chalcopyrite ZnGeSb2 was studied in HSE06, where its computed E_g (direct) equals 0.51 eV. rhombohedral TlPrTe2 (R-3m) was studied in HSE06 (remark: 4f levels left out), where its computed E_g (direct) equals 1.81 eV. Within HSE06, monoclinic Mg(OH)2 (magnesium hydroxide) (Cm) is found to have a computed E_g (direct) of 6.38 eV. tetragonal Cs2CoF5 (P4/mmm) was studied in r²SCAN+U, where its computed E_g (direct) equals 2.44 eV. Rb2CuInBr6 (R3) was studied in HSE06, where its computed E_g (direct) equals 2.07 eV. Within HSE06, trigonal La2O2Se (lanthanum oxyselenide) (P-3m1) is found to have a computed E_g (direct) of 3.62 eV. Within HSE06, trigonal Rb3As2I9 (P-3m1) is found to have a computed E_g (direct) of 1.90 eV. proustite silver thioarsenite was studied in HSE06, where its computed E_g (direct) equals 2.47 eV. As measured, Ag3AsS3 (R3c) has a smallest direct gap of 2.17 eV (optical absorption).